Within SevenNet-0 (machine-learned potential), barium aluminum niobate (space group No. 225) is found to have a shear modulus (Hill average) of 80.36 GPa, a Young's modulus (Hill average) of 205.2 GPa, a Poisson's ratio (Hill average) of 0.277, a longitudinal speed of sound in a polycrystal of 6.490 km/s, a transverse speed of sound in a polycrystal of 3.605 km/s and an elastic Debye temperature of 506.1 K. Within DFT-PBEsol, C15 HfNi₂ is found to have a lattice constant a of 6.825 Å, a density of 12.37 g/cm³ and a mean distance to the nearest neighbour of 2.552 Å. Measurements on it find a = 6.906 Å (diffraction). Hf₂Zr₂S₃Se₅ (space group No. 156) (+3% biaxial strain in the (0001) plane) was studied in PBE+D3(BJ), where its volume equals 24.4 Å³ per atom. Within MACE-MPA-0 (machine-learned potential), HfWSi₄ (space group No. 38) is found to have a shear modulus (Hill average) of 52.75 GPa and a Young's modulus (Hill average) of 140.7 GPa. hafnium orthosilicate (space group No. 187) was studied in DFT-PBEsol, where its lattice constant a equals 5.811 Å, its lattice constant c equals 9.415 Å, its density equals 3.264 g/cm³, its mean distance to the nearest neighbour equals 1.698 Å, its shortest distance from Hf to its first shell of neighbours equals 1.925 Å and its longest distance from Hf to its first shell of neighbours equals 1.930 Å. In the lab, HfSiO4 (hafnon, zircon type, I41/amd) shows a density of 7 g/cm³. In₃AlSb₃As (space group No. 47) was studied in DFT-PBEsol, where its density of states within about 0.2 eV of the Fermi level equals 0.507 states/eV per atom. Na4IrO4 (space group I4/m) (-3.6% uniaxial strain along [110]) was studied in DFT-PBE, where its lattice constant c equals 4.823 Å, its density equals 4.712 g/cm³, its mean distance to the nearest neighbour equals 2.094 Å, its shortest distance from Ir to its first shell of neighbours equals 1.932 Å, its longest distance from Ir to its first shell of neighbours equals 1.937 Å and its mean transverse strain equals 0.690 %. Experiment gives unstrained Na4IrO4 (tetragonal, I4/m) a = 7.184, c = 4.725 Å (300 K, powder XRD). ordered NbAs₀.₅P₀.₅ (space group No. 44) (+1% uniaxial strain along [100]) was studied in DFT-PBE, where its lattice constant a equals 3.419 Å, its lattice constant b equals 3.420 Å, its lattice constant c equals 11.57 Å, its density equals 7.159 g/cm³, its mean distance to the nearest neighbour equals 2.572 Å and its shortest distance from As to its first shell of neighbours equals 2.619 Å. ZrWAl₆ (space group No. 12) (+1% biaxial strain in the (001) plane) was studied in DFT-PBEsol, where its density of states within about 0.2 eV of the Fermi level equals 0.332 states/eV per atom, its energy relative to the unstrained cell equals 2.523 meV/atom and its mean in-plane stress, positive in tension equals 2.394 GPa. Sr2GaTaO6 (space group Fm-3m) was studied in rSCAN (remark: doubtful), where its hole mass (harmonic mean over directions) equals 1.220 m_e. NiCu₄ (space group No. 166) was studied in DFT-r2SCAN, where its volume equals 11.2 Å³ per atom. Fe₃NiB₂ (space group No. 42) was studied in AM05, where its net magnetic moment equals 0.99 μB per atom. Pb₂CrMoO₈ (space group No. 119) was studied in MACE-MPA-0 (machine-learned potential), where its lowest optical phonon at the zone centre (negative if imaginary) equals 12.31 cm⁻¹. ordered Hg₀.₅Mg₀.₅S (space group No. 156) was studied in PBE+D3(BJ), where its hole mass (harmonic mean over directions) equals 0.345 m_e, its shear modulus (Hill average) equals 15.25 GPa, its Young's modulus (Hill average) equals 42.04 GPa, its elastic constant C11 equals 79.76 GPa and its elastic constant C12 equals 51.05 GPa. Within PET-OMat-S (machine-learned potential), TiWN₂ (space group No. 166) is found to have a formation energy of -0.85 eV per atom. EuGeN₂ (space group No. 156) was studied in DFT-PBEsol (remark: doubtful), where its density of states within about 0.2 eV of the Fermi level equals 0.840 states/eV per atom and its spin polarisation near the Fermi level equals 87.88 %. Within DFT (LDA), ZnCdAl₄O₈ (space group No. 216) (remark: doubtful: it includes the strain energy of another functional's geometry) is found to have a formation energy of -2.95 eV per atom. Within DFT-PBEsol, HfVTiO₆ (space group No. 156) (at 10 GPa) is found to have a density of states within about 0.2 eV of the Fermi level of 0.279 states/eV per atom, a spin polarisation near the Fermi level of 100 % and a largest spin moment on one atom of 0.903 μB. tungsten phosphide (space group No. 194) (at 10 GPa) was studied in PET-OMat-S (machine-learned potential), where its enthalpy relative to the WC type structure equals 98.69 meV/atom. Within WC, Co₂Pt₂PdNi (space group No. 12) (+0.5% biaxial strain in the (001) plane) is found to have a density of states within about 0.2 eV of the Fermi level of 1.107 states/eV per atom, a spin polarisation near the Fermi level of -59.01 % and a largest spin moment on one atom of 1.968 μB. SnSiC2 (space group P63mc) (+0.75% uniaxial strain along [11-20]) was studied in DFT-PBEsol, where its mean transverse strain equals -0.145 %. La₄C₂N₅ (space group No. 12) was studied in DFT-PBEsol, where its density equals 6.951 g/cm³, its mean distance to the nearest neighbour equals 1.903 Å, its lattice constant a equals 12.22 Å, its lattice constant b equals 3.721 Å, its lattice constant c equals 8.916 Å and its β of the conventional cell equals 130.1 °. LaMg₂Ge₂ (space group No. 164) was studied in PET-OMat-S (machine-learned potential), where its shear modulus (Hill average) equals 23.17 GPa, its Young's modulus (Hill average) equals 60.36 GPa, its elastic constant C11 equals 86.35 GPa, its elastic constant C12 equals 36.36 GPa, its elastic constant C13 equals 38.84 GPa and its elastic constant C33 equals 62.79 GPa. Within vdW-DF2, Mg₂PI (space group No. 160) (on the lattice of Mg2AsI) is found to have a calculated band gap of 0.89 eV.